DFT results

Zn2GeSiN4 in Pc, element: Ge
functional: r²SCAN+rVV10, harmonic
lowest Γ-point optical phonon frequency (r2SCAN, negative if imaginary): 136 1/cm
maximum Γ-point phonon frequency ω_max (r²SCAN, no non-analytic term correction): 886 1/cm
DFT (r2SCAN) frequency of the lowest-lying period-doubling lattice mode (imaginary taken as negative): 107 1/cm
largest-magnitude imaginary frequency in the r2SCAN phonon spectrum (shown as negative, 0 if none): 0 1/cm
upper limit of the r2SCAN phonon spectrum: 948 1/cm
centre of gravity of the r²SCAN vibrational density of states: 461 1/cm

tetragonal Ta₉O₂₁(PO₄) in I-4, tetragonal
functional: r²SCAN, harmonic
lowest Γ-point optical phonon frequency (r2SCAN, negative if imaginary): 16 1/cm
maximum Γ-point phonon frequency ω_max (r²SCAN, no non-analytic term correction): 1094 1/cm
DFT (r2SCAN) frequency of the lowest-lying period-doubling lattice mode (imaginary taken as negative): 14 1/cm
largest-magnitude imaginary frequency in the r2SCAN phonon spectrum (shown as negative, 0 if none): 0 1/cm
upper limit of the r2SCAN phonon spectrum: 1121 1/cm
centre of gravity of the r²SCAN vibrational density of states: 395 1/cm

triclinic Li₃NiMoO₅ in P-1, triclinic
functional: harmonic phonons (r²SCAN, with PBEsol+U's Born charges)
lowest Γ-point optical phonon frequency (r2SCAN, negative if imaginary): 146 1/cm
maximum Γ-point phonon frequency ω_max (r²SCAN, no non-analytic term correction): 724 1/cm
DFT (r2SCAN) frequency of the lowest-lying period-doubling lattice mode (imaginary taken as negative): 74 1/cm
largest-magnitude imaginary frequency in the r2SCAN phonon spectrum (shown as negative, 0 if none): 0 1/cm
upper limit of the r2SCAN phonon spectrum: 765 1/cm
centre of gravity of the r²SCAN vibrational density of states: 369 1/cm

K6NaAuSe3 in P63mc, element: K
functional: r²SCAN+rVV10, harmonic
lowest Γ-point optical phonon frequency (r2SCAN, negative if imaginary): 35 1/cm
maximum Γ-point phonon frequency ω_max (r²SCAN, no non-analytic term correction): 237 1/cm
DFT (r2SCAN) frequency of the lowest-lying period-doubling lattice mode (imaginary taken as negative): 18 1/cm
largest-magnitude imaginary frequency in the r2SCAN phonon spectrum (shown as negative, 0 if none): 0 1/cm
upper limit of the r2SCAN phonon spectrum: 242 1/cm
centre of gravity of the r²SCAN vibrational density of states: 103 1/cm

trigonal Li₄Ti₁₁B₆O₁₂ in P321, trigonal
functional: r²SCAN, harmonic
lowest Γ-point optical phonon frequency (r2SCAN, negative if imaginary): 117 1/cm
maximum Γ-point phonon frequency ω_max (r²SCAN, no non-analytic term correction): 1052 1/cm
DFT (r2SCAN) frequency of the lowest-lying period-doubling lattice mode (imaginary taken as negative): 64 1/cm
largest-magnitude imaginary frequency in the r2SCAN phonon spectrum (shown as negative, 0 if none): 0 1/cm
upper limit of the r2SCAN phonon spectrum: 1052 1/cm
centre of gravity of the r²SCAN vibrational density of states: 437 1/cm

NaCuTe in P4/nmm, element: Cu
functional: r²SCAN+rVV10, harmonic
lowest Γ-point optical phonon frequency (r2SCAN, negative if imaginary): -26 1/cm
maximum Γ-point phonon frequency ω_max (r²SCAN, no non-analytic term correction): 174 1/cm
DFT (r2SCAN) frequency of the lowest-lying period-doubling lattice mode (imaginary taken as negative): -31 1/cm
largest-magnitude imaginary frequency in the r2SCAN phonon spectrum (shown as negative, 0 if none): -31 1/cm
upper limit of the r2SCAN phonon spectrum: 189 1/cm

cubic Ac₃AlN in Pm-3m, cubic
functional: r²SCAN, harmonic
lowest Γ-point optical phonon frequency (r2SCAN, negative if imaginary): 58 1/cm
maximum Γ-point phonon frequency ω_max (r²SCAN, no non-analytic term correction): 268 1/cm
DFT (r2SCAN) frequency of the lowest-lying period-doubling lattice mode (imaginary taken as negative): -9 1/cm
largest-magnitude imaginary frequency in the r2SCAN phonon spectrum (shown as negative, 0 if none): -9 1/cm
upper limit of the r2SCAN phonon spectrum: 346 1/cm
r2SCAN octahedral tilt mode frequency (negative if imaginary): -8 1/cm

trigonal NiPtInSb in P3m1, trigonal
functional: r²SCAN, harmonic
lowest Γ-point optical phonon frequency (r2SCAN, negative if imaginary): 116 1/cm
maximum Γ-point phonon frequency ω_max (r²SCAN, no non-analytic term correction): 233 1/cm
DFT (r2SCAN) frequency of the lowest-lying period-doubling lattice mode (imaginary taken as negative): 54 1/cm
largest-magnitude imaginary frequency in the r2SCAN phonon spectrum (shown as negative, 0 if none): 0 1/cm
upper limit of the r2SCAN phonon spectrum: 238 1/cm
centre of gravity of the r²SCAN vibrational density of states: 133 1/cm

Na4CaSb2 in R-3m, element: Ca
functional: r²SCAN+rVV10, harmonic
lowest Γ-point optical phonon frequency (r2SCAN, negative if imaginary): 65 1/cm
maximum Γ-point phonon frequency ω_max (r²SCAN, no non-analytic term correction): 224 1/cm
DFT (r2SCAN) frequency of the lowest-lying period-doubling lattice mode (imaginary taken as negative): -23 1/cm
largest-magnitude imaginary frequency in the r2SCAN phonon spectrum (shown as negative, 0 if none): -23 1/cm
upper limit of the r2SCAN phonon spectrum: 240 1/cm

orthorhombic hafnium titanate in Cmm2, orthorhombic
functional: r²SCAN, harmonic
lowest Γ-point optical phonon frequency (r2SCAN, negative if imaginary): 131 1/cm
maximum Γ-point phonon frequency ω_max (r²SCAN, no non-analytic term correction): 821 1/cm
DFT (r2SCAN) frequency of the lowest-lying period-doubling lattice mode (imaginary taken as negative): -11 1/cm
largest-magnitude imaginary frequency in the r2SCAN phonon spectrum (shown as negative, 0 if none): -11 1/cm
upper limit of the r2SCAN phonon spectrum: 836 1/cm

2H-tungsten(IV) selenide in P6₃/mmc, hexagonal
functional: r²SCAN+rVV10, harmonic
lowest Γ-point optical phonon frequency (r2SCAN, negative if imaginary): 22 1/cm
maximum Γ-point phonon frequency ω_max (r²SCAN, no non-analytic term correction): 310 1/cm
DFT (r2SCAN) frequency of the lowest-lying period-doubling lattice mode (imaginary taken as negative): 15 1/cm
largest-magnitude imaginary frequency in the r2SCAN phonon spectrum (shown as negative, 0 if none): 0 1/cm
upper limit of the r2SCAN phonon spectrum: 310 1/cm
centre of gravity of the r²SCAN vibrational density of states: 190 1/cm
experiment: highest zone-centre phonon = 310 cm⁻¹ (resonant Raman scattering)

cubic LaCu₂In in Fm-3m, cubic
functional: r²SCAN, harmonic
lowest Γ-point optical phonon frequency (r2SCAN, negative if imaginary): 80 1/cm
maximum Γ-point phonon frequency ω_max (r²SCAN, no non-analytic term correction): 152 1/cm
DFT (r2SCAN) frequency of the lowest-lying period-doubling lattice mode (imaginary taken as negative): 7 1/cm
largest imaginary phonon frequency (r2SCAN, given as negative, 0 if none): 0 1/cm
upper limit of the r2SCAN phonon spectrum: 154 1/cm
centre of gravity of the r²SCAN vibrational density of states: 96 1/cm

tetragonal CuBO₂ in I-42d, tetragonal
functional: r²SCAN, harmonic
lowest Γ-point optical phonon frequency (r2SCAN, negative if imaginary): 108 1/cm
maximum Γ-point phonon frequency ω_max (r²SCAN, no non-analytic term correction): 940 1/cm
DFT (r2SCAN) frequency of the lowest-lying period-doubling lattice mode (imaginary taken as negative): 84 1/cm
largest-magnitude imaginary frequency in the r2SCAN phonon spectrum (shown as negative, 0 if none): 0 1/cm
upper limit of the r2SCAN phonon spectrum: 1062 1/cm
centre of gravity of the r²SCAN vibrational density of states: 497 1/cm

rhombohedral calcium titanium trioxide in R3c, rhombohedral
functional: r²SCAN, harmonic
lowest Γ-point optical phonon frequency (r2SCAN, negative if imaginary): 107 1/cm
maximum Γ-point phonon frequency ω_max (r²SCAN, no non-analytic term correction): 831 1/cm
DFT (r2SCAN) frequency of the lowest-lying period-doubling lattice mode (imaginary taken as negative): 103 1/cm
largest-magnitude imaginary frequency in the r2SCAN phonon spectrum (shown as negative, 0 if none): 0 1/cm
upper limit of the r2SCAN phonon spectrum: 831 1/cm
centre of gravity of the r²SCAN vibrational density of states: 352 1/cm

cubic HgPb₃ in Pm-3m, cubic
functional: r²SCAN+rVV10, harmonic
lowest Γ-point optical phonon frequency (r2SCAN, negative if imaginary): 38 1/cm
maximum Γ-point phonon frequency ω_max (r²SCAN, no non-analytic term correction): 70 1/cm
DFT (r2SCAN) frequency of the lowest-lying period-doubling lattice mode (imaginary taken as negative): -16 1/cm
largest-magnitude imaginary frequency in the r2SCAN phonon spectrum (shown as negative, 0 if none): -16 1/cm
upper limit of the r2SCAN phonon spectrum: 81 1/cm

rhombohedral RbNbCl₆ in R-3, rhombohedral, element: Rb
functional: r²SCAN+rVV10, harmonic
lowest Γ-point optical phonon frequency (r2SCAN, negative if imaginary): 51 1/cm
maximum Γ-point phonon frequency ω_max (r²SCAN, no non-analytic term correction): 368 1/cm
DFT (r2SCAN) frequency of the lowest-lying period-doubling lattice mode (imaginary taken as negative): 33 1/cm
largest-magnitude imaginary frequency in the r2SCAN phonon spectrum (shown as negative, 0 if none): 0 1/cm
upper limit of the r2SCAN phonon spectrum: 383 1/cm
centre of gravity of the r²SCAN vibrational density of states: 161 1/cm

orthorhombic LuNiGa₄ in Cmcm, orthorhombic, element: Ni
functional: r²SCAN, harmonic
lowest Γ-point optical phonon frequency (r2SCAN, negative if imaginary): 58 1/cm
maximum Γ-point phonon frequency ω_max (r²SCAN, no non-analytic term correction): 281 1/cm
DFT (r2SCAN) frequency of the lowest-lying period-doubling lattice mode (imaginary taken as negative): 38 1/cm
largest-magnitude imaginary frequency in the r2SCAN phonon spectrum (shown as negative, 0 if none): 0 1/cm
upper limit of the r2SCAN phonon spectrum: 281 1/cm
centre of gravity of the r²SCAN vibrational density of states: 146 1/cm

tetragonal Ba₂HfTe₂Se₂ in I4/mmm, tetragonal
functional: r²SCAN+rVV10, harmonic
lowest Γ-point optical phonon frequency (r2SCAN, negative if imaginary): 49 1/cm
maximum Γ-point phonon frequency ω_max (r²SCAN, no non-analytic term correction): 225 1/cm
DFT (r2SCAN) frequency of the lowest-lying period-doubling lattice mode (imaginary taken as negative): -15 1/cm
largest-magnitude imaginary frequency in the r2SCAN phonon spectrum (shown as negative, 0 if none): -15 1/cm
upper limit of the r2SCAN phonon spectrum: 275 1/cm

orthorhombic Li₃H₂F in Cmc2₁, orthorhombic
functional: r²SCAN, harmonic
lowest Γ-point optical phonon frequency (r2SCAN, negative if imaginary): 125 1/cm
maximum Γ-point phonon frequency ω_max (r²SCAN, no non-analytic term correction): 1142 1/cm
DFT (r2SCAN) frequency of the lowest-lying period-doubling lattice mode (imaginary taken as negative): 60 1/cm
largest-magnitude imaginary frequency in the r2SCAN phonon spectrum (shown as negative, 0 if none): 0 1/cm
upper limit of the r2SCAN phonon spectrum: 1193 1/cm
centre of gravity of the r²SCAN vibrational density of states: 540 1/cm

TaRhGe in Pnma, element: Ge
functional: r²SCAN, harmonic
lowest Γ-point optical phonon frequency (r2SCAN, negative if imaginary): 85 1/cm
maximum Γ-point phonon frequency ω_max (r²SCAN, no non-analytic term correction): 289 1/cm
DFT (r2SCAN) frequency of the lowest-lying period-doubling lattice mode (imaginary taken as negative): 56 1/cm
largest-magnitude imaginary frequency in the r2SCAN phonon spectrum (shown as negative, 0 if none): 0 1/cm
upper limit of the r2SCAN phonon spectrum: 297 1/cm
centre of gravity of the r²SCAN vibrational density of states: 174 1/cm

CsCl-type LaZn in Pm-3m, cubic, at: M
functional: r²SCAN, harmonic
lowest Γ-point optical phonon frequency (r2SCAN, negative if imaginary): 117 1/cm
maximum Γ-point phonon frequency ω_max (r²SCAN, no non-analytic term correction): 117 1/cm
DFT (r2SCAN) frequency of the lowest-lying period-doubling lattice mode (imaginary taken as negative): -14 1/cm
largest-magnitude imaginary frequency in the r2SCAN phonon spectrum (shown as negative, 0 if none): -14 1/cm
upper limit of the r2SCAN phonon spectrum: 124 1/cm
ω_min(M) (r²SCAN, negative if imaginary): -14 1/cm

ScPtZn in Cmcm
functional: r²SCAN, harmonic
lowest Γ-point optical phonon frequency (r2SCAN, negative if imaginary): 93 1/cm
maximum Γ-point phonon frequency ω_max (r²SCAN, no non-analytic term correction): 244 1/cm
DFT (r2SCAN) frequency of the lowest-lying period-doubling lattice mode (imaginary taken as negative): 59 1/cm
largest-magnitude imaginary frequency in the r2SCAN phonon spectrum (shown as negative, 0 if none): 0 1/cm
upper limit of the r2SCAN phonon spectrum: 249 1/cm
centre of gravity of the r²SCAN vibrational density of states: 150 1/cm

half-Heusler niobium iron antimonide, element: Sb
functional: r²SCAN, harmonic
lowest Γ-point optical phonon frequency (r2SCAN, negative if imaginary): 209 1/cm
maximum Γ-point phonon frequency ω_max (r²SCAN, no non-analytic term correction): 266 1/cm
DFT (r2SCAN) frequency of the lowest-lying period-doubling lattice mode (imaginary taken as negative): 104 1/cm
largest-magnitude imaginary frequency in the r2SCAN phonon spectrum (shown as negative, 0 if none): 0 1/cm
upper limit of the r2SCAN phonon spectrum: 358 1/cm
centre of gravity of the r²SCAN vibrational density of states: 205 1/cm

tetragonal Li₂TlLuO₄ in I-4m2, tetragonal, element: Li
functional: r²SCAN, harmonic
lowest Γ-point optical phonon frequency (r2SCAN, negative if imaginary): 41 1/cm
maximum Γ-point phonon frequency ω_max (r²SCAN, no non-analytic term correction): 505 1/cm
DFT (r2SCAN) frequency of the lowest-lying period-doubling lattice mode (imaginary taken as negative): -34 1/cm
largest-magnitude imaginary frequency in the r2SCAN phonon spectrum (shown as negative, 0 if none): -34 1/cm
upper limit of the r2SCAN phonon spectrum: 628 1/cm

cubic La₃Al in Pm-3m, cubic
functional: r²SCAN, harmonic
lowest Γ-point optical phonon frequency (r2SCAN, negative if imaginary): 34 1/cm
maximum Γ-point phonon frequency ω_max (r²SCAN, no non-analytic term correction): 148 1/cm
DFT (r2SCAN) frequency of the lowest-lying period-doubling lattice mode (imaginary taken as negative): 19 1/cm
largest-magnitude imaginary frequency in the r2SCAN phonon spectrum (shown as negative, 0 if none): 0 1/cm
upper limit of the r2SCAN phonon spectrum: 186 1/cm
centre of gravity of the r²SCAN vibrational density of states: 86 1/cm